First-principles data

Crystal & Symmetry & System & experiment & Functional & Cell volume per atom [Å^3/atom] \\
\hline
Sc2InAlN4 & Cmmm & -1% uniaxial strain along [100] & - & MACE-MPA-0 (machine-learned potential) & 11 \\
TaMo & Cmmm & - & - & DFT-PBE & 17 \\
NiAuSn8 & C222 & -2% (001) biaxial strain & - & DFT (LDA) & 22 \\
ordered Hf0.5Ti0.5O2 & Pmmn & at p = 20 GPa & - & PET-MAD-S 1.6 (machine-learned potential) & 10 \\
Li2TaNbO6 & P4/mmm & - & - & DFT (LDA) & 12 \\
gamma-Si3N4 & - & - & Si3N4 (P63/m): volume 10.39 Å³/atom (200 K, diffraction) & DFT-PBEsol & 8 \\
Ba2OS & R-3m & - & - & WC & 26 \\
Lu2CuS4 & I4/mmm & - & - & SevenNet-0 (machine-learned potential) & 20 \\
ordered Ga0.6Al0.4As & R3m & - & - & DFT-PBEsol & 23 \\
rhombohedral LaAlO3 & R-3c & +3% (11-20) biaxial strain & unstrained LaAlO3 (R-3c): volume 10.85 Å³/atom (diffraction) & DFT-PBEsol & 11 \\
LaCuSTe & P2_1/c & - & volume 23.46 Å³/atom (153 K, diffraction) & DFT-PBEsol & 23 \\
Li2VNbO6 & R3 & - & - & DFT (LDA) & 10 \\
Ga4PAs2Sb & Pm & -1.2% (001) biaxial strain & - & DFT-PBE & 24 \\
GeSiO4 & Cmmm & - & - & PBEsol+U & 9 \\
InTe & P6_3/mmc & - & InTe (Fm-3m): volume 29.22 Å³/atom (diffraction) & PET-OMAD-S+D3(BJ) (machine-learned potential) & 33 \\
MgInAlO4 & R3m & at 4.5 GPa & - & DFT-PBEsol & 11 \\
CoZnO2 & P-6m2 & - & - & vdW-DF-cx & 11 \\
HfZr3Se8 & R-3m & - & - & SevenNet-0 (machine-learned potential) & 24 \\
FeVSi2 & P2_1 & - & - & DFT-PBEsol & 12 \\
rock salt YN & Fm-3m & - & volume 14.50 Å³/atom (diffraction) & SCAN & 15 \\
Sc2Cd3SnO8 & Cm & - & - & DFT-PBEsol & 14 \\
BaSi & Cmcm & - & volume 30.97 Å³/atom (diffraction) & AM05 & 30 \\
SrAg4As2 & R-3m & - & - & DFT-PBE & 21 \\
ZrGe3O8 & Pmmm & - & - & MACE-MPA-0 (machine-learned potential) & 11 \\
Cd2Zn2S3Se & P3m1 & +3% biaxial strain in the (0001) plane & - & DFT-PBEsol & 24 \\
Hf2SnO6 & P-3m1 & - & - & DFT-PBEsol & 11 \\
CrNbO4 & Cmmm & uniaxial strain ∥ [010]: +1.5% & - & MACE-MPA-0 (machine-learned potential) & 11 \\
Sr2ZrNbO6 & P4/mmm & started as P4mm & - & DFT (r2SCAN) & 14 \\
HgCrO3 & P4/mbm & - & - & PBE+U & 12 \\
Mn3Fe3Sn2 & P4mm & - & - & DFT-PBE & 14 \\
TaSSe & P-6m2 & - & - & rev-vdW-DF2 & 21 \\
ZnSiN2 & R-3m & -1% (0001) biaxial strain & - & SevenNet-l3i5 (machine-learned potential) & 9 \\